DFT-PBE predicts that tetragonal WSi2 (-0.75% uniaxial strain along [100]) has a volume of 13.6 Å³/atom. Experiment gives unstrained WSi2 (I4/mmm) a volume of 13.48 Å³/atom (diffraction). DFT-PBE gives ZnSnF6 in Pm (-1.5% biaxial strain in the (100) plane) a longest distance from Zn to its first shell of neighbours of 2.091 Å and a strain normal to the (100) plane of 0.369 %.